- CuAu3Ag8 (C2/m): r²SCAN+D3(BJ)+SOC calculated band gap 0.0 eV
- Mg<sub>2</sub>GeO<sub>4</sub> (Fd-3m), under uniaxial strain of +3.6% in the [001] direction: PBEsol volume 10 Å³ per atom; vs experiment: unstrained Mg2GeO4 (Fd-3m): volume 10.01 Å³/atom (diffraction)
- Cu2HgGeSe2Te2 (Fmm2), +1.6% biaxial strain in the (010) plane: PBEsol (remark: without LO-TO splitting) highest zone-center phonon 230 cm⁻¹
- MnFe<sub>2</sub>ZnN (P4/mmm), ε<sub>biax</sub> = -1% in the (110) plane: PBEsol magnetic moment 0.7 μB per atom
- Pt<sub>3</sub>Zn<sub>2</sub>Al (Cmmm): PBEsol density of states within about 0.2 eV of the Fermi level 0.272 states/eV per atom
- SnFe<sub>3</sub>Ge<sub>2</sub> (P6/mmm): PBEsol elastic constant C13 88.40 GPa, elastic constant C33 262.2 GPa, elastic constant C44 78.64 GPa, largest spin moment on one atom 1.208 μB, Poisson's ratio (Hill average) 0.310, longitudinal speed of sound in a polycrystal 5.604 km/s
- Al<sub>3</sub>NAs<sub>2</sub> (I-4m2), ε<sub>biax</sub> = +4.5% in the (001) plane: PET-MAD-S 1.6+D3(BJ) (machine-learned potential) mean lattice thermal conductivity at 300 K 13.96 W/(m K), lattice thermal conductivity across the c axis at 300 K 15.92 W/(m K), mean lattice thermal conductivity at 300 K with a single isotope of each element 13.96 W/(m K)
- ScGa<sub>2</sub>AlN<sub>4</sub> (P-42m), ε<sub>biax</sub> = -1.6% in the (100) plane: r2SCAN energy relative to the unstrained cell 4.240 meV/atom, mean in-plane stress, positive in tension -3.670 GPa
- CoNiIn2 (P4/mmm): r2SCAN volume 15 Å³ per atom
- NbNi<sub>2</sub> (P6/mmm), lattice parameters set to MoNi<sub>2</sub> values: LDA magnetic moment 0.0 μB per atom
- AuCNS (R3m): LDA electron effective mass 0.48 electron masses
- Pd2AlGa (P4/mmm): HSE12 lowest optical phonon at the zone centre (negative if imaginary) 83.12 cm⁻¹